{"formula": "intermetallic BaZn(110) slab", "sg": "Pm-3m, no. 221", "case": "film 22.6 angstroms in thickness", "xc": "vdW-DF-cx", "computed bandgap [eV]": 0.00}
{"formula": "Ge2 Se5 Sn6 Te3", "sg": "I4/mmm, no. 139", "xc": "GGA-PBEsol", "computed bandgap [eV]": 0.00}
{"formula": "12H-CdI2", "sg": "P-3m1, no. 164", "xc": "LDA", "computed bandgap [eV]": 2.14, "measured": "CdI2 (P63mc): band gap = 3.2 eV (an indirect gap, at an unstated temperature, by optical absorption, on a single crystal)"}
{"formula": "hafnium niobium indium carbide HfNbInC", "sg": "P-3m1, no. 164", "case": "(11-20) surface, film 8.1 angstroms in thickness", "xc": "HSE", "computed bandgap [eV]": 0.00}